Mo3Se4 (R-3) by r2SCAN+rVV10 -> V/N 21.4 A^3/atom; vs lab value: volume 21.06 Å³/atom (diffraction)